First-principles data

* HfNb3O8 (Immm, no. 71): r2SCAN volume 12 Å³/atom
* SnI4 (P2/c): PET-OMat-S+D3(BJ) (machine-learned potential) volume 39 Å³/atom; vs experiment: SnI4 (Pa-3): volume = 46.07 Å³/atom (diffraction)